{"compound": "stannite Cu2BeSnS4", "method": "HSE06 hybrid DFT", "cell volume per atom [A^3/atom]": 18.5}
{"compound": "BiSb (bismuth antimonide)", "space_group": "R3m", "system": "(11-20)-oriented surface", "method": "r2SCAN+D4", "surface energy γ [J/m^2]": 0.61}
{"compound": "AgGa2AsSe2", "space_group": "I-4m2", "method": "r2SCAN's bands fitted to HSE06's (with spin-orbit coupling)", "band gap used in the calculation (HSE06 with spin-orbit coupling) [eV]": 0.77}
{"compound": "Ti5Al2Sn", "space_group": "Fmmm", "method": "r2SCAN meta-GGA", "remark": "the magnetic order is undecided", "largest atomic magnetic moment [Bohr magnetons]": 0.77, "net magnetization [T]": 0.00, "magnitude of the spin polarisation P at the Fermi energy [%]": 0.00, "min(E_non-FM) − E_FM [meV per magnetic atom]": -10}
{"compound": "Co2AlB2 (111)", "space_group": "Cmmm", "method": "r2SCAN meta-GGA", "work function [eV]": 4.98}
{"compound": "Sc2GeTe4", "space_group": "C2/m", "system": "gap: G0W0, wavelength: 193, period: 100, width: 30, height: 150", "method": "r2SCAN with the gap of G0W0 from r2SCAN, with independent particles", "refractive index n of the film at 193 nm": 1.17, "193 nm k value of the film": 1.79}
{"compound": "icosahedral boron arsenide (B6As)", "system": "temperature: 300, mass of: As, mass: 300.0", "method": "Boltzmann equation in r2SCAN, with As's mass set to 300", "coherence fraction κ_C/(κ_P + κ_C) at room temperature from r2SCAN BTE calculations with one element's mass modified [%]": 0.19, "r2SCAN BTE 4ph share of heat-carrying phonon scattering at room temperature with mass substitution on one element [%]": 1.3, "phonon mean free path at 50% cumulative lattice thermal conductivity at room temperature (BTE, r2SCAN, one element's mass changed) [nm]": 748.7, "lattice thermal conductivity along the a axis at room temperature from the Boltzmann transport equation in r2SCAN with the atomic mass of one element changed [W/m-K]": 106.71, "κ_L along b at room temperature (r2SCAN, phonon BTE, modified mass for one element) [W/m-K]": 106.71, "phonon thermal conductivity in the c direction at room temperature from the BTE with r2SCAN force constants and one element assigned a different mass [W/m-K]": 91.88}
{"compound": "InO(OH) (indium oxyhydroxide)", "space_group": "Pmn21", "method": "HSE06+D3", "calculated band gap E_g [eV]": 3.71, "experiment": "optical gap = 3.7 eV (at an unstated temperature, by diffuse reflectance, on a powder)"}
{"compound": "Cu2In2TeS3", "space_group": "C2", "method": "HSE06 hybrid DFT", "calculated minimum direct band gap [eV]": 1.07}
{"compound": "CaGeTe2", "space_group": "Pm", "method": "r2SCAN meta-GGA", "cell volume per atom [A^3/atom]": 31.2}
{"compound": "NaPdF3", "space_group": "P-1", "method": "r2SCAN meta-GGA", "shear modulus G [GPa]": 15, "elastic modulus [GPa]": 41}
{"compound": "L11 silver antimony telluride", "method": "r2SCAN+rVV10", "bulk modulus B_0 [GPa]": 57, "experiment": "AgSbTe2 (Fm-3m): bulk modulus = 45 GPa"}
{"compound": "CaCd2Se2S", "space_group": "Cmc21", "method": "ensemble Monte Carlo (on r2SCAN's valleys corrected by HSE06)", "(v_peak − v_d(2E_peak))/v_peak for electrons [%]": 36, "peak electron drift velocity [10⁷ cm/s]": 1.41, "field required for 90% of maximum electron velocity [kV/cm]": 60, "electron drift mobility in the field direction from Monte Carlo simulation [cm2/V·s]": 260, "electric field at peak electron drift velocity [kV/cm]": 78, "average electron energy at 100 kV/cm [eV]": 0.687}
{"compound": "Hf2O(AsO4)2", "space_group": "C2/m", "system": "temperature: 300", "method": "Boltzmann equation in PET-MAD, on a structure that the potential relaxed and DFT didn't", "Tr(κ_L)/3 at room temperature (BTE, ML interatomic potential) [W/m-K]": 3.65, "κ_L along the highest-κ_L direction (BTE, MLIP, 300 K) [W/m-K]": 5.08, "smallest eigenvalue of κ_lat (ML potential, phonon BTE, T = 300 K) [W/m-K]": 2.18, "κ_L,max/κ_L,min at room temperature (MLIP, BTE)": 2.34, "isotopically pure mean κ_L at room temperature (MLIP, BTE) [W/m-K]": 3.65, "average phonon linewidth as a percentage of frequency at room temperature from a BTE calculation with a machine learning potential (MLP) [%]": 2.66}
{"compound": "VO (vanadium monoxide)", "space_group": "Pmmn", "method": "Slack's formula on r2SCAN+U's elastic constants", "lattice thermal conductivity at room temperature from the Slack model [W/m-K]": 35.6}
{"compound": "Ho2C2Te", "space_group": "C2/c", "method": "r2SCAN meta-GGA", "mean free path above which phonons carry half of the heat at room temperature (Boltzmann transport, r²SCAN) [nm]": 10.3, "relative weight of four-phonon processes in the scattering of heat-conducting phonons at room temperature (r2SCAN Boltzmann transport) [%]": 12.0}
{"compound": "Pd2S3", "space_group": "Pmmn", "method": "r2SCAN+rVV10", "crystal density [g/cm^3]": 4.84, "E_compound − E_competing phases [meV/atom]": 88, "cohesive energy of the solid [eV/atom]": 3.91}
{"compound": "Be2SnSiP4", "space_group": "I-4", "system": "temperature: 300, mass of: Sn, mass: 28.1", "method": "Boltzmann equation in r2SCAN, with Sn's mass set to 28.1", "coherence fraction κ_C/(κ_P + κ_C) at room temperature from r2SCAN BTE calculations with one element's mass modified [%]": 0.17, "r2SCAN BTE 4ph share of heat-carrying phonon scattering at room temperature with mass substitution on one element [%]": 5.2, "phonon mean free path at 50% cumulative lattice thermal conductivity at room temperature (BTE, r2SCAN, one element's mass changed) [nm]": 349.5, "lattice thermal conductivity along the a axis at room temperature from the Boltzmann transport equation in r2SCAN with the atomic mass of one element changed [W/m-K]": 75.73, "κ_L along b at room temperature (r2SCAN, phonon BTE, modified mass for one element) [W/m-K]": 75.73, "phonon thermal conductivity in the c direction at room temperature from the BTE with r2SCAN force constants and one element assigned a different mass [W/m-K]": 66.81}
{"compound": "Ca2HoZn3", "space_group": "P4/mmm", "method": "r2SCAN meta-GGA", "crystal density [g/cm^3]": 5.21, "E_compound − E_competing phases [meV/atom]": 22, "density of states at the Fermi level [per eV per atom]": 0.59}
{"compound": "La2NiTiO6", "space_group": "P21/c", "method": "HSE06 hybrid DFT", "frequency of the highest optical mode at Γ calculated with the HSE06 hybrid functional, neglecting LO–TO splitting [1/cm]": 724, "absolute Raman efficiency of the dominant line above 50 cm⁻¹ at the HSE06 level [10⁻⁹ per cm and steradian]": 118.1, "HSE06 Raman efficiency summed over all non-longitudinal modes above 50 cm⁻¹ [10⁻⁹ per cm and steradian]": 631.9, "HSE06 area fraction of the strongest peak in the Raman spectrum [%]": 19, "HSE06 Raman shift of the most intense line [1/cm]": 724}
{"compound": "RbNa2VO4", "space_group": "P21/m", "method": "r2SCAN+U", "cell volume per atom [A^3/atom]": 15.8}
{"compound": "AuAsS", "space_group": "P21", "method": "rev-vdW-DF2", "cell volume per atom [A^3/atom]": 22.3}
{"compound": "tetragonal spinel copper chromite", "system": "gap: HSE06, wavelength: 589, thickness: 30", "method": "r2SCAN+U with independent particles and HSE06's gap, at 589 nm", "real part of the refractive index at 589 nm (provided the direct gap exceeds the photon energy)": 2.79, "birefringence at 589 nm (if below the direct band gap)": 0.253}
{"compound": "Sc3PtCu2", "space_group": "P-3m1", "method": "Ziman's formula (on r2SCAN's electron-phonon coupling, with PBEsol's spin-orbit correction)", "temperature coefficient of the phonon-limited resistivity at room temperature [% per K]": 0.350}
{"compound": "Ba3P6O6N8", "space_group": "P-3", "method": "HSE06 hybrid DFT", "calculated band gap E_g [eV]": 6.02}
{"compound": "LiNi2O4", "space_group": "Imma", "method": "HSE06 hybrid DFT", "remark": "without scattering by spins", "κ_L along a at room temperature (HSE06, BTE) [W/m-K]": 28.00, "lattice thermal conductivity along the b axis at room temperature from the Boltzmann transport equation with HSE06 [W/m-K]": 34.13, "lattice thermal conductivity along the c axis at room temperature (BTE, HSE06) [W/m-K]": 26.95, "average isotopically pure lattice thermal conductivity at room temperature (BTE, HSE06) [W/m-K]": 30.71, "lattice contribution to the thermal conductivity at room temperature, maximum over all directions (Boltzmann transport, HSE06) [W/m-K]": 34.13}
{"compound": "AgIn3Sb2Te2", "space_group": "P-4m2", "method": "Boltzmann equation in r2SCAN+rVV10", "remark": "without scattering by electrons", "r2SCAN Boltzmann-transport lattice thermal conductivity anisotropy (highest/lowest direction) at room temperature": 1.61, "smallest eigenvalue of the κ_L tensor at room temperature (r2SCAN-BTE) [W/m-K]": 1.94, "r²SCAN+rVV10 κ_l,avg at room temperature [W/m-K]": 2.7}
{"compound": "sanmartinite (zinc tungstate)", "method": "Boltzmann equation in r2SCAN", "off-diagonal fraction κ_OD/κ_L at room temperature (BTE, r2SCAN) [%]": 8.38, "r2SCAN Boltzmann-transport lattice thermal conductivity anisotropy (highest/lowest direction) at room temperature": 2.49, "smallest eigenvalue of the κ_L tensor at room temperature (r2SCAN-BTE) [W/m-K]": 2.59, "mean phonon Γ/ω at room temperature (r2SCAN BTE) [%]": 2.50, "average κ_L at room temperature (BTE, r2SCAN) [W/m-K]": 4.39, "experiment": "thermal conductivity = 4.54 W/(m K) (along c, 300 K, steady-state longitudinal heat flow)"}
{"compound": "SrMnSb2", "space_group": "P4/nmm", "system": "(103) surface", "method": "r2SCAN meta-GGA", "surface energy γ [J/m^2]": 0.61}
{"compound": "Fe4Al3Si", "space_group": "P4/mmm", "method": "r2SCAN meta-GGA", "formation energy [eV/atom]": -0.23}
{"compound": "ZrSnO4", "space_group": "P2/c", "method": "PBE0", "remark": "without LO-TO splitting", "highest optical phonon frequency at Γ [1/cm]": 763}
{"compound": "Bi3InTe6", "space_group": "R3m", "method": "AMSET without the carriers' screening of phonons (r2SCAN's bands fitted to HSE06's, with spin-orbit coupling)", "n-type Seebeck coefficient S (10¹⁹ cm⁻³, 600 K, AMSET) [μV/K]": -155, "electron POP scattering rate at 600 K (undoped crystal) [per ps]": 74.6}